Li2RuO3 (P21/m): calculated and measured properties

### Band gap
| source | value | notes |
|---|---|---|
| r²SCAN | 0.00 eV | calculated |
| measured | 0.11 eV | monoclinic dimerized honeycomb (valence bond crystal), single crystal, 300 K, infrared reflectance with Tauc-Lorentz fit |